{"compound": "Y2Sc3In2N7", "space_group": "R3m", "method": "PET-OMat-S+D3(BJ) (machine-learned potential)", "V/N [Å^3/atom]": 13}
{"compound": "HgCl", "space_group": "I4/mmm", "system": "-1% biaxial strain in the (100) plane", "method": "r2SCAN+D3(BJ)", "V/N [Å^3/atom]": 27, "lab value": "unstrained HgCl (I4/mmm): volume = 27.35 Å³/atom (diffraction)"}
{"compound": "CoNiGe2Si2", "space_group": "R-3m", "method": "PBEsol", "electronic density of states near the Fermi level (within about 0.2 eV) [states/eV per atom]": 0.205}
{"compound": "ScIn3O6 (scandium indium oxide)", "space_group": "No. 146", "system": "under biaxial strain of +1.6% in the (0001) plane, other dimensions fixed", "method": "PW91", "theoretical minimum direct band gap [eV]": 1.952}